Computed values

formula; symmetry; system; experiment; theory; calculated band gap Eg [eV]
Ni4PtPdB2; #6; -; -; HSE03; 0.00
InSiS3; P-31m; sheet, 1 layer; -; LDA; 1.89
vacancy-ordered double perovskite Cs2TeCl6; Fm-3m; (111) surface, 12.0 Å film; bulk Cs2TeCl6 (Fm-3m): optical gap 2.51 eV (powder, optical absorption edge); PBE0@PBE; 4.24
Zr2TaNb3N2; Imma; -; -; PBEsol; 0.00